Computed values

crystal	symmetry	system	theory	remark	result	expt.
WN16S15F48	Cm, monoclinic	-	HSE06+D3	-	volume 15.8 Å³/atom	-
Co2AlGe2	P3m1, trigonal	-	DFT (r2SCAN)	-	density 7.35 g/cm³; cohesive energy 4.37 eV/atom; states at Fermi level 0.30 per eV per atom	-
BiScSe3	Pnma, orthorhombic	neutral bismuth-site vacancy (VBi), μ_Bi at the Bi-rich limit	r2SCAN+rVV10	-	formation energy 2.91 eV	-
Zn15PdO16	P1, triclinic	-	DFT (r2SCAN)	the magnetic order is undecided	largest atomic moment 1.12 μB; magnetisation 0.06 T; lead of parallel spins over the best other order 0.0 meV per magnetic atom	-
K2(N3)Br (100)	P4/mbm, tetragonal	-	DFT (r2SCAN)	-	surface energy 0.23 J/m2	-
C4S6	P21/c	-	r2SCAN+rVV10	-	shear modulus 7 GPa; Young's modulus 18 GPa	-
Ag2PbHgSe3S	Cm, monoclinic	-	r2SCAN+rVV10	-	formation energy -0.17 eV/atom	-
LuCoC2	Amm2	-	DFT (r2SCAN)	-	bulk modulus 189 GPa	-
TbBr3	P6_3/mmc, hexagonal	-	r2SCAN+rVV10	-	formation energy -2.04 eV/atom	-
Ba2Zn3F10	C2/m, monoclinic	-	DFT (r2SCAN)	-	depth of the self-trapped hole's level 3.13 eV; hole self-trapping energy 1.377 eV	-
diopside-type CaMgGe2O6	-	-	hybrid DFT (HSE06)	-	calculated least direct gap 5.29 eV; calculated band gap with spin-orbit coupling 5.17 eV	-
CaPdCu	Imma	(100) surface	DFT (r2SCAN)	-	surface energy 1.13 J/m2	-
Bi2ZrO5	P2_1/c, monoclinic	without spin polarization	r2SCANh	-	volume 13.4 Å³/atom	-
Rb2Hg3Br8	C2/m, monoclinic	-	r2SCAN+rVV10	-	shear modulus 5 GPa; Young's modulus 13 GPa	-
In16Ge15RuTe48	P31m	-	r2SCAN+rVV10	-	formation energy -0.25 eV/atom	-
PrZn11	I4_1/amd, tetragonal	-	DFT (r2SCAN)	-	density 7.65 g/cm³; energy above competing phases -3 meV/atom; states at Fermi level 0.23 per eV per atom	density 7.35 g/cm³ (BaCd11 type, X-ray density, X-ray powder diffraction)
SrCu2GeS4	I-42m	-	an optimally tuned hybrid with spin-orbit coupling	-	calculated band gap 2.30 eV	SrCu2GeS4 (trigonal): band gap 2.8 eV
Fe5Zn3	R-3m, rhombohedral	-	DFT (r2SCAN)	-	largest atomic moment 2.91 μB; magnetisation 1.51 T; size of the spin polarisation at Fermi level 12 %; lead of parallel spins over the best other order 70 meV per magnetic atom	-
LiZr2N3	Cmcm, orthorhombic	-	DFT (r2SCAN)	-	density 4.64 g/cm³; energy above competing phases 107 meV/atom; cohesive energy 6.14 eV/atom	-
HoNiSi2 (001)	Cmcm, orthorhombic	without spin polarization	DFT (r2SCAN)	-	surface energy 1.51 J/m2	-
Sc4CoRu3 (213)	I4/mmm, tetragonal	-	DFT (r2SCAN)	-	work function 3.53 eV	-
PbZr2O2	I4/mmm, tetragonal	-	r2SCAN+rVV10	-	density 8.67 g/cm³; energy above competing phases 99 meV/atom; cohesive energy 6.48 eV/atom; states at Fermi level 0.47 per eV per atom	-
Y2Co3Ga9	Cmcm	face: (0 0 1), rich: Ga	DFT (r2SCAN)	-	surface energy of the lowest termination of (001) at the Ga-rich limit 1.04 J/m²	-
TiSnO3	I4/m, tetragonal	-	hybrid DFT (HSE06)	-	calculated band gap 2.32 eV	TiSnO3 (R-3): band gap 1.82 eV (powder, diffuse reflectance)